Simulation summary

Compound; Symmetry; System; Method; Volume [Å³ per atom]; lab value
rhombohedral Ba4Pd4Li3AgZn4; R3m; -; HSE06; 25.2; -
hexagonal ZrAgZn; P-62m; -; BEEF-vdW; 19.0; -
orthorhombic Pd6AlSn; Amm2; -; PBEsol; 15.0; -
cubic Co4N; Pm-3m; +0.75% biaxial strain in the (001) plane; GAM; 10.7; -
monoclinic Pb3CdSeTe3; Cm; -; GFN1-xTB (tight binding); 28.7; -
orthorhombic LaTiO3; Pnma; -; r2SCAN; 12.3; volume = 12.52 Å³/atom (diffraction)
cubic Cu3Ga; Pm-3m; -; PBEsol; 12.0; -
GaAl2P3; P3m1; -0.8% uniaxial strain along [0001]; MACE-MPA-0 (machine-learned potential); 20.7; -
Ti2WGe2; P4/mbm; -; rev-vdW-DF2; 15.7; -
tetragonal IrNiCu3Al5; P4mm; -; MACE-MPA-0 (machine-learned potential); 13.0; -
monoclinic ZrTaSnTe6; Cm; -; rVV10; 31.7; -
Rh3IrAl4; P4/mmm; -1% biaxial strain in the (110) plane; HSE06; 13.0; -
trigonal Cd4Zn4Se7Te; P3m1; -; Stillinger-Weber (force field); 25.7; -
monoclinic Ga2In2P3As; Cc; -; GFN1-xTB (tight binding); 24.2; -
trigonal GaAl5P6; P31m; -0.5% uniaxial strain along [11-20]; SevenNet-l3i5 (machine-learned potential); 20.8; -
orthorhombic Ta5Ga6; Cmmm; -; N12; 15.9; -
rhombohedral Na2ZnSnCl6; R3; -; PBEsol; 24.3; -
B1 GaN; -; +0.75% biaxial strain in the (110) plane; N12; 9.3; unstrained GaN (P63mc): volume = 11.52 Å³/atom (diffraction)
cubic ZrC12; Fm-3m; -; TM; 7.0; -
TaHf7N4; P3m1; -; r2SCAN+SOC; 15.1; -
monoclinic Cu3Al5; C2/m; at 8 GPa; EAM (force field); 12.8; -
triclinic Mg4Sn3GeSb8; P1; -; r2SCAN; 34.0; -
orthorhombic HfMoTa2Si4; Pmmm; -; r2SCAN; 15.7; -
monoclinic C18H10Cl2N2O4; P2_1/c; at 3 GPa; HSE06+D3(BJ); 8.9; C18H10Cl2N2O4 (P21/c) at ambient pressure: volume = 10.73 Å³/atom (300 K, diffraction)
monoclinic Cu2SiS3; -; -; PET-OMat-S (machine-learned potential); 17.8; -
monoclinic Rb2Na3Br5; C2/m; -1% uniaxial strain along [001]; PBEsol; 31.8; -
rhombohedral LaNa3Te3; R-3; -; PBEsol; 34.7; -
Ga3Se2; R-3m; -; r2SCAN; 21.1; -
WIrCoCu; F-43m; at 4 GPa; PBEsol; 12.9; -
PtN2; Pa-3; +0.8% biaxial strain in the (001) plane; r2SCAN+D3(BJ)+SOC; 9.4; -
TiMnO4; P21/c; -; r2SCAN; 9.8; -
tetragonal Tl2ZnF4; I4/mmm; -; SG4; 16.8; -